Simulation summary

Crystal, Space group, Case, experimental value, Theory, Remark, Top optical phonon [cm⁻¹]
AlMoN₂, "P6₃/mmc, #194", -, -, PET-OMat-S (machine-learned potential), without LO-TO splitting, 680
CdZnSSe, P3m1, -, -, DFT (LDA), without LO-TO splitting, 290
AcBr₃, "P6₃/m, #176", -, -, DFT-PBEsol, without LO-TO splitting, 150
SrAsFeMnO₆, "R3, #146", -, -, PET-OMat-S (machine-learned potential), not the ground state; without LO-TO splitting, 640
Ti₃Co₃Ge₂Si, "P-6, #174", -, -, SevenNet-0 (machine-learned potential), without LO-TO splitting, 354
rock-salt TiC, -, -, -, DFT (LDA), without LO-TO splitting, 552
MoSi₃C₄, "P3m1, #156", -, -, PET-OMAD-S (machine-learned potential), without LO-TO splitting, 883
In₃PAs₂, "I-4m2, #119", -, -, r²SCAN+rVV10, without LO-TO splitting, 307
Mg₂ZnO₃, "P-6m2, #187", "uniaxial strain ∥ [1-100]: +2.4%, transverse dimensions constant", -, DFT-PBE, without LO-TO splitting, 566
K₂PdC₂, "P-3m1, #164", at the lattice parameters of Rb₂PdC₂, "unstrained K2PdC2 (P-3m1): highest zone-centre phonon 1850 cm⁻¹ (powder, Raman)", DFT-PBEsol, without LO-TO splitting, 1806
1T-SnSe₂, -, +0.5% [1-100] uniaxial strain, -, DFT (LDA), without LO-TO splitting, 244
InAl2AsBi2, Cm, -, -, PET-MAD-S 1.6 (machine-learned potential), without LO-TO splitting, 330
ZnSnO2, P4/nmm, -, -, SevenNet-l3i5+D3(BJ) (machine-learned potential), without LO-TO splitting, 503
wurtzite GaN, -, -, "highest zone-centre phonon 692 cm⁻¹ (300 K, inelastic x-ray scattering)", DFT-PBE, without LO-TO splitting, 677
MgGeSi₂P₄, "I-4, #82", -, -, PET-OMat-S (machine-learned potential), without LO-TO splitting, 463
PbZrN2, P3m1, -, -, PET-MAD-S 1.6+D3(BJ) (machine-learned potential), without LO-TO splitting, 708
SiGe₅P₈, "Pm, #6", -, -, PET-OMat-S (machine-learned potential), without LO-TO splitting, 484
Rb2S3, Cmc21, -, -, PET-MAD-S 1.6 (machine-learned potential), without LO-TO splitting, 460
beta-NiAl, -, -, -, DFT-PBE, "doubtful: differences from other cells or methods may come from unequal k-meshes, smearings or other settings; without LO-TO splitting", 291
Zn₄SeTe₃, "Pm, #6", -, -, MACE-MPA-0+D3(BJ) (machine-learned potential), without LO-TO splitting, 204
NaCl-type SrO, -, -2% [001] uniaxial strain, unstrained SrO (Fm-3m): highest zone-centre phonon 224 cm⁻¹, DFT-PBEsol, without LO-TO splitting, 255
Pt₂NiCu, "P-6m2, #187", -, -, EAM (force field), without LO-TO splitting, 266
B20 CoSi, -, -, "highest zone-centre phonon 423.4 cm⁻¹ (B20 cubic, single crystal, 40 K, inelastic neutron scattering)", PET-MAD-S 1.6 (machine-learned potential), without LO-TO splitting, 439
HfTaC, "P3m1, #156", -, -, DFT-r2SCAN, without LO-TO splitting, 600
WMoTe₄, -, "2D sheet, biaxial strain ε_∥ = +1.6%", -, DFT-PBE, without LO-TO splitting, 274
Hf₄Al₃C₆, "P6₃/mmc, #194", -, -, MACE-MPA-0 (machine-learned potential), without LO-TO splitting, 774
CuAsC₂O₆, "R-3, #148", -, -, SevenNet-0 (machine-learned potential), without LO-TO splitting, 1303
LiInTe₂, "R-3m, #166", -, -, DFT-PBEsol, without LO-TO splitting, 235
B₂NP, "P-6m2, #187", -, -, DFT (LDA), without LO-TO splitting, 1385
In₂GaAsSb₂, "P3m1, #156", pressure: 1.5 GPa, -, DFT (LDA), without LO-TO splitting, 225
diamond-cubic Ge, Fd-3m, -, "highest zone-centre phonon 300 cm⁻¹ (at room temperature, by Raman spectroscopy, on intrinsic Ge)", DFT-PBE, without LO-TO splitting, 276
Zn₃S₂Se, "P3m1, #156", -, -, DFT-PBEsol, without LO-TO splitting, 334